Benchmark for Ba3BPO3 (P63/mmc)

Lattice constant c: calculated: PBEsol 13.35 Å; r2SCAN 13.62 Å | expt.: 13.506 Å (diffraction)
Lattice constant a: calculated: r2SCAN 5.515 Å; PBEsol 5.467 Å | expt.: 5.502 Å (diffraction)
Volume: calculated: PBEsol+D3(BJ) 20.93 Å³/atom; SevenNet-0 (machine-learned potential) 23.05 Å³/atom; r²SCAN+rVV10 22.04 Å³/atom; PBE 22.68 Å³/atom; PBEsol 21.63 Å³/atom; r2SCAN 22.41 Å³/atom; MS-PBEl 22.87 Å³/atom; r²SCAN+D3(BJ) 22.07 Å³/atom; PET-MAD-S 1.6+D3(BJ) (machine-learned potential) 22.05 Å³/atom; PET-MAD-S 1.6 (machine-learned potential) 22.4 Å³/atom; LDA 21.14 Å³/atom; MACE-MPA-0 (machine-learned potential) 22.37 Å³/atom | expt.: 22.13 Å³/atom (diffraction)